Computed values

compound	space group	system	theory	remark	result	observed
HfSSe	-	neutral vacancy on the Hf sublattice (next to 4 S and 2 Se) in a sheet, vs. pure elements, 27 atoms/cell	PET-OMat-S (machine-learned potential)	-	formation energy E_f 6.81 eV	-
ordered Si0.5Ge0.5C7	Imm2	-	GLLB-SC	-	calculated band gap 2.34 eV	-
CaAg	Cmcm	neutral vacancy on the Ca sublattice, 24-atom host supercell, Ca-rich regime	MACE-MPA-0 (machine-learned potential)	-	formation energy E_f 1.87 eV	-
LiBiTi2O6	Pm	neutral vacancy on the O sublattice (next to 2 Li and 2 Ti), cell size N_atoms = 30	HSE06	-	calculated widest DOS gap near the Fermi level E_F 3.184 eV; calculated occupied-unoccupied gap 1.000 eV	-
GeSb2S2Te2	R3m	neutral vacancy on the S sublattice (6-fold site), cell size N_atoms = 28	rVV10	-	average outward relaxation of the first-neighbor shell around the defect -0.072 Å; maximum atomic displacement in the host lattice 0.291 Å	-
nickel(II) tungstate	P2/c	-	PBEsol	not the ground state	shortest interatomic distance 1.814 Å	-
Ge3C	P-4m2	-	PBEsol	-	a 3.621 Å; unit cell dimension c 10.29 Å; ρ 5.659 g cm⁻³; nearest-neighbor distance averaged over all atoms 2.191 Å; shortest interatomic distance 2.077 Å	-
MgEu	Pm-3m	(110) surface, 11.3 Å thick film	MACE-MPA-0 (machine-learned potential)	-	surface energy σ 0.53 J m-2	-
ordered NbPSe0.5S0.5	C2	-	r2SCAN	doubtful: the average over energy may be far from the value at the Fermi level itself, and can even change the other way	DOS within ~0.4 eV of E_F 0.455 states/eV per atom	-
IrCo3Si4	R3	neutral vacancy on the Si sublattice (next to 6 Co, 1 Ir and 6 Si), cell size N_atoms = 32	PBEsol	doubtful: the moment doesn't fit the electron count, so bands are partly filled on this k-mesh	total spin magnetic moment of the cell 2.523 μB; largest local magnetic moment (spin contribution) 0.293 μB	-
SnCdSe2	P4/mmm	Ga substituting for Cd, 1 in 8	LDA	doubtful	ΔE_sub 0.09 eV	-
molybdenum(VI) dichloride dioxide	Pmc2_1	-	rev-vdW-DF2	-	cell volume per atom 23.9 Å³ per atom	-
HfZrTiN3	C2	-	r2SCAN	-	a 5.466 Å; b lattice parameter 9.476 Å; unit cell dimension c 3.159 Å	-
Hf3Co2Si3	Cmcm	-	r2SCAN	-	formation energy per atom -0.82 eV per atom	-
Co2AgPd	P2/m	-	WC	doubtful: it includes the strain energy of another functional's geometry	ΔE_mix vs. R-3m CoAg and R-3m CoPd 16.05 meV per atom	-
Zn2HfGeO6	R3	-	WC	-	hole conductivity effective mass (directional harmonic mean) 3.523 mₑ; ΔE_mix vs. R3c ZnHfO3 and R3c ZnGeO3 -6.217 meV per atom	-
ThAgPO	P4/nmm	(100) surface, 4.0 Å thick film	r2SCAN	-	nearest-neighbor distance averaged over all atoms 2.396 Å; slab thickness d between the centres of the outermost atoms 2.277 Å; shortest interatomic distance 2.246 Å	-
Ge2Si5	P1	neutral vacancy on the Si sublattice (site 8 of 10), 28-atom host supercell, Ge-rich regime	PBE	doubtful: it includes the strain energy of another functional's geometry	formation energy E_f 3.14 eV	-
YSc2N3	Cmcm	(001) surface, 11.7 Å thick film	B3LYP	-	E_vac − E_VBM 3.92 eV	-
BiSb	R3m	(11-20) surface, 4.4 Å film	LAK	doubtful: it includes the strain energy of another functional's geometry	surface energy σ 0.14 J m-2	-
tetragonal γ-lithium aluminum oxide	-	neutral vacancy on the Al sublattice, cell size N_atoms = 32	PBE	-	total spin magnetic moment of the cell 3 μB; largest local magnetic moment (spin contribution) 0.517 μB	-
scacchite (MnCl2)	R-3m	sheet, 2 layers	PBEsol	not the ground state	net magnetic moment μ 1.67 μB per atom	-
rutile-type ruthenium(IV) oxide	-	neutral O self-interstitial, 24-atom host supercell, Ru-rich regime	r²SCAN+rVV10	doubtful: it includes the strain energy of another functional's geometry	formation energy E_f 4.95 eV	-
TiMoS2Se2	P3m1	neutral vacancy on the Se sublattice (next to 3 Mo), cell size N_atoms = 24	r²SCAN+D3(BJ)	-	DOS within ~0.4 eV of E_F 0.389 states/eV per atom	-
ordered Ga0.5Al0.5N	-	(110)-cut slab, approximately 8 Å thick, {100} in cubic notation	LDA	-	E_vac − E_VBM 4.63 eV	-
tetragonal zirconium dioxide	-	-	PET-MAD-S 1.6 (machine-learned potential)	-	cell volume per atom 11.3 Å³ per atom	volume 11.16 Å³/atom (diffraction)
LaVN2F2	Imma	(110) surface, 10.7 Å film	PW91	-	surface energy σ 0.61 J m-2	-
monoclinic KO3Cl	-	Cl-site Se, 1 out of 8	r²SCAN+D3(BJ)-ATM	-	total spin magnetic moment of the cell 1 μB; largest local magnetic moment (spin contribution) 0.198 μB	-
Li2SnF6	P-31m	(10-10) surface, 17.5 Å film	RPBE	-	surface energy σ 0.28 J m-2	-
ScSbSe2Te	R3m	-	optB88-vdW	-	cell volume per atom 28.4 Å³ per atom	-
ScNbB2	Pmn2_1	(100) surface, 4.7 Å thick film	r2SCAN	-	surface energy σ 2.53 J m-2	-
PbSb2O6-type CaSb2O6	P-31m	(11-20) surface, 10.5 Å film	PBEsol	-	surface energy σ 1.40 J m-2	-